Simulation summary

Compound  Space group  Case  lab value  Functional  Remark  Highest zone-center phonon [cm-1]
Hf2VC3 (hafnium vanadium carbide)  I4/mmm  -  -  PET-OMat-S (machine-learned potential)  without LO-TO splitting  745
ordered Sc0.25In0.25Al0.5N  I-4  -  -  GGA-PBE  without LO-TO splitting  659
ordered PdCo3Ge0.5Si3.5  Pm  -  -  PET-OMat-S (machine-learned potential)  without LO-TO splitting  427
ilmenite ZnSnO3  -  +3% biaxial strain in the (0001) plane, other dimensions held  -  GGA-PBEsol  without LO-TO splitting  556
Li4AuCuSb2 (lithium gold copper antimonide)  R3m  +3% biaxial strain in the (0001) plane  -  GGA-PBEsol  without LO-TO splitting  389
ordered W0.5Mo0.5Se2  P-6m2  +2.25% biaxial strain in the (0001) plane  -  rev-vdW-DF2  without LO-TO splitting  334
ordered HgS0.5Se0.5  P3m1  -  -  MACE-MPA-0 (machine-learned potential)  without LO-TO splitting  219
rock salt NaBr  -  at 2 GPa  NaBr (Fm-3m): highest zone-centre phonon 135 cm⁻¹ (film, far-infrared transmission)  GGA-PBE  without LO-TO splitting  152
ordered Ba0.5Ca0.5TiO3  P4mm  -  -  PW91  without LO-TO splitting  751
cubic CsCdCl3  -  +2% biaxial strain in the (001) plane  -  GGA-PBEsol  without LO-TO splitting  251
PbCdSe2 (lead cadmium selenide)  P3m1  -  -  PET-MAD-S 1.6+D3(BJ) (machine-learned potential)  without LO-TO splitting  177
B2 NiAl  Pm-3m  -2% uniaxial strain along [111]  -  EAM (force field)  without LO-TO splitting  300
hexagonal diamond Si  P63/mmc  -2.25% biaxial strain in the (0001) plane  unstrained Si (4-layer polytype, P63/mmc): highest zone-centre phonon 516 cm⁻¹ (powder, Raman at room temperature)  MACE-MPA-0 (machine-learned potential)  without LO-TO splitting  448
ordered Hg0.375Zn0.625Te  P3m1  -  -  PET-OMat-S (machine-learned potential)  without LO-TO splitting  179
YIn4N5 (yttrium indium nitride)  C2/m  -  -  MACE-MPA-0 (machine-learned potential)  without LO-TO splitting  505
ordered BaZr0.5Ti0.5O3  P4mm  +1% uniaxial strain along [100]  -  rigid-ion Morse (force field)  without LO-TO splitting  869